Calculated properties

Cr3Fe3Sn2 (P-6m2, hexagonal), uniaxial strain ∥ [0001]: +2%
functional: PET-OMat-S (machine-learned potential)
cell volume per atom: 14.2 Å3/atom

PbGeSi14 (P-42m, tetragonal), uniaxial strain ∥ [001]: +1.6%
functional: PET-MAD-S 1.6 (machine-learned potential)
cell volume per atom: 21.5 Å3/atom

tetragonal LaOCl (P4/nmm, tetragonal), (100) in-plane biaxial strain of +3%
functional: LAK
cell volume per atom: 20.9 Å3/atom
experimental value: unstrained LaOCl (P4/nmm): volume = 19.46 Å³/atom (diffraction)

BiVO3 (P4mm, tetragonal)
functional: MACE-MPA-0 (machine-learned potential)
cell volume per atom: 13.1 Å3/atom

wurtzite-derived ZnSiN2, (010) in-plane biaxial strain of +1.6%
functional: r2SCAN
cell volume per atom: 10.5 Å3/atom

WMoN2 (P-3m1, trigonal), (0001) in-plane biaxial strain of +2.4%
functional: PBEsol
cell volume per atom: 10.2 Å3/atom

Dy4Fe7P2 (Pbam, orthorhombic)
functional: PBE
cell volume per atom: 16.7 Å3/atom

zinc-blende BP (F-43m)
functional: PBEsol
cell volume per atom: 11.6 Å3/atom
experimental value: volume = 11.77 Å³/atom (diffraction)